When unstrained AgAlS2 (P3m1) is measured, the volume is 18.14 Å³/atom (diffraction). silver aluminium sulfide (AgAlS₂) [No. 156] ((112̄0) plane strained biaxially by -2.4%) was studied in r2SCAN, where its cell volume per atom equals 17.8 Å³/atom.
Within MACE-MPA-0 (machine-learned potential), RhGeO₄ [No. 65] (+1% uniaxial deformation along [010]) is found to have a cell volume per atom of 10.5 Å³/atom.
Sn₂Si₃Ge₃ [No. 6] was studied in GFN1-xTB (tight binding), where its cell volume per atom equals 25.1 Å³/atom.
Within PBEsol, V₂Pd₅Pt [No. 139] (remark: not the ground state) is found to have a cell volume per atom of 14.2 Å³/atom.
Within r2SCAN, Li₂B₂STe₂Se [No. 5] is found to have a cell volume per atom of 19.5 Å³/atom.
Within r2SCAN, MgBeH₂F₂ [No. 5] (remark: doubtful: two programs disagree under PBEsol) is found to have a cell volume per atom of 14.8 Å³/atom.
Ag₃SbTe₄ [No. 12] was studied in LDA, where its cell volume per atom equals 25.2 Å³/atom.
Within BEEF-vdW, BaCaSn [P-1] (remark: doubtful: it relaxed to a cell whose proportions differ from the given one's by over 8%) is found to have a cell volume per atom of 39.7 Å³/atom.
dihafnium nitride (Hf₂N) [No. 141] was studied in optPBE-vdW, where its cell volume per atom equals 15.7 Å³/atom.
Experimentally, NiNb2O6 (Pbcn) has a volume of 11.16 Å³/atom (diffraction). nickel niobate (NiNb₂O₆) [No. 12] was studied in PBEsol, where its cell volume per atom equals 11.8 Å³/atom.
SrGaB₂O₆ [No. 148] ((0001) plane strained biaxially by +0.5%) was studied in r2SCAN, where its cell volume per atom equals 11.4 Å³/atom.
SnSiO₄ [No. 82] (-2.4% uniaxial deformation along [100]) was studied in N12, where its cell volume per atom equals 18.3 Å³/atom.
As measured, CdF2 (Fm-3m) has a volume of 13.03 Å³/atom (diffraction). cubic cadmium fluoride was studied in r2SCAN, where its cell volume per atom equals 13.1 Å³/atom.
Si4GeSn3 [R3m] was studied in r2SCAN, where its cell volume per atom equals 25.6 Å³/atom.
Within r2SCAN+D3(BJ)-ATM, Nb5Mo3C4 [Cm] is found to have a cell volume per atom of 13.4 Å³/atom.
Mg5STe4 [Imm2] was studied in r2SCAN, where its cell volume per atom equals 31.2 Å³/atom.
ScNbO4 [C2/m] was studied in HSE06, where its cell volume per atom equals 13.6 Å³/atom.
As measured, MgCuSb (F-43m) has a volume of 19.55 Å³/atom (diffraction). half-Heusler MgCuSb [No. 216] was studied in r2SCAN, where its cell volume per atom equals 19.7 Å³/atom.
Within PBEsol, Mg₄Au₄Al₃Ga [No. 215] is found to have a cell volume per atom of 19.7 Å³/atom.
LaScGa₂ [No. 123] (-0.5% uniaxial deformation along [001]) was studied in HISS, where its cell volume per atom equals 22.5 Å³/atom.
In experiments on unstrained TaS2 (P63/mmc), the volume is 19.18 Å³/atom (diffraction). Within HSE06+D3(BJ), 2H-tantalum disulfide ((0001) plane strained biaxially by -1.5%) is found to have a cell volume per atom of 17.5 Å³/atom.
Within PBEsol, AgTlGeCl₆ [No. 149] is found to have a cell volume per atom of 28.0 Å³/atom.
GaCl₂Br [No. 12] was studied in PET-OMAD-S+D3(BJ) (machine-learned potential), where its cell volume per atom equals 28.1 Å³/atom.
Within r2SCAN, La3NOSeS [Cm] is found to have a cell volume per atom of 23.7 Å³/atom.